Computed values

We ran DFT (r2SCAN) on CsGeBrI2 (space group Pm) (on the lattice of CsGeClI2) and found that its computed smallest direct gap is 0.469 eV. When trigonal CaZn2N2 (space group P-3m1) (at the lattice parameters of SrZn2N2) is calculated with DFT (PBE), the computed smallest direct gap is 0.244 eV. As measured, unstrained CaZn2N2 (trigonal, isostructural to CaMg2N2, P-3m1) has a band gap of 1.98 eV (ceramic, 10 K, photoluminescence). When GeSi5 (space group Pmma) (-2.4% uniaxial strain along [010], other dimensions held) is calculated with HSE06@PBE, the computed smallest direct gap is 0.973 eV. We ran hybrid DFT (HSE06) on tetragonal NaAgSe (space group P4/nmm) (+1.5% (001) biaxial strain, out-of-plane dimension fixed) and found that its computed smallest direct gap is 1.027 eV. When trigonal SnSi5C6 (space group P3m1) (+1.5% (10-10) biaxial strain, out-of-plane dimension fixed) is calculated with HSE06@PBE, the computed smallest direct gap is 3.425 eV. We ran WC on GaAl3N4 (space group P-43m) (+5.4% shear strain between [001] and [110]) and found that its computed smallest direct gap is 3.027 eV. In the lab, GaAl3N4 (alloy, P63mc) shows a band gap of 5.2 eV (film, doped, 295 K, photoluminescence). We ran DFT (PBE) on rhombohedral Mg2GeSiO6 (space group R3) and found that its computed smallest direct gap is 4.520 eV. When wurtz-stannite Li2CdSnS4 (biaxial ε_∥ = +1.2%, (001) plane) is calculated with PBE0@PBE, the computed smallest direct gap is 3.645 eV. Experiment gives unstrained Li2CdSnS4 (orthorhombic, Pmn21) a band gap of 3.26 eV. We ran DFT (r2SCAN) on monoclinic Ta2NbSbO10 (space group Pm) (uniaxially strained by +2% along [100]) and found that its computed smallest direct gap is 1.981 eV. We ran PBE0 on rhombohedral ordered PbS0.5Se0.5 (space group R-3m) (3 GPa) and found that its computed smallest direct gap is 1.109 eV. In experiments on PbS0.5Se0.5 (alloy, Fm-3m) at ambient pressure, the band gap is 0.33 eV (300 K). We ran DFT (PBE) on Cd4SSeTe2 (space group P3m1) (-1.5% biaxial strain in the (0001) plane) (remark: doubtful: the gap is so narrow that the bands may be crossed or inverted) and found that its computed smallest direct gap is 0.072 eV. We ran PBE0@PBE on monoclinic ordered Ge0.5Si2.5N4 (space group Pm) (+3% strain along [010], no Poisson relaxation) and found that its computed smallest direct gap is 5.996 eV. When rhombohedral ordered Sc0.5Ga0.5N (space group R-3m) is calculated with GW (G0W0@PBEsol), the computed smallest direct gap is 4.069 eV. When monoclinic GaSc2BN4 (space group Pm) is calculated with HSEsol, the computed smallest direct gap is 3.028 eV. When HfO2 (space group Pca21) is calculated with GW (G0W0@PBEsol), the computed smallest direct gap is 6.407 eV. When HfO2 (phase not stated) is measured, the smallest direct gap is 5.9 eV. When CuPt-ordered GaP0.5As0.5 (space group R3m) (+2% (0001) biaxial strain, out-of-plane dimension fixed) is calculated with SCAN, the computed smallest direct gap is 1.024 eV. When GaP0.5As0.5 (alloy, F-43m) is measured, the smallest direct gap is 2.04 eV (polycrystal, 1e+17 carriers per cm³, 300 K, electroreflectance). When tetragonal B12PbSi (space group P4/mmm) is calculated with DFT-LDA, the computed smallest direct gap is 0.381 eV. When rhombohedral Cs2ZrBr3I3 (space group R3m) (biaxial ε_∥ = +1%, (0001) plane) is calculated with HSE06@PBE, the computed smallest direct gap is 3.327 eV. When monoclinic ordered GeS0.25Se0.75 (space group Pm) (uniaxially strained by +2% along [100]) is calculated with PBEsol0, the computed smallest direct gap is 2.244 eV. When tetragonal Tl3GeF7 (space group P4/mbm) is calculated with DFT-LDA, the computed smallest direct gap is 3.349 eV. We ran PBE0 on monoclinic ordered Sn0.5Si0.5O2 (space group P2_1) and found that its computed smallest direct gap is 5.526 eV. When trigonal SrAlGeH (space group P3m1) is calculated with GW (G0W0@PBE), the computed smallest direct gap is 1.711 eV. We ran TASK on anti-CdCl2-type cesium monoxide and found that its computed smallest direct gap is 3.919 eV. In the lab, it shows a smallest direct gap of 2.2 eV (powder, 4.2 K, optical absorption). When cubic Ca2AuAs (space group Fm-3m) (biaxial ε_∥ = +1.5%, (110) plane) is calculated with DFT (PBE) (remark: doubtful: the gap is so narrow that the bands may be crossed or inverted), the computed smallest direct gap is 0.172 eV.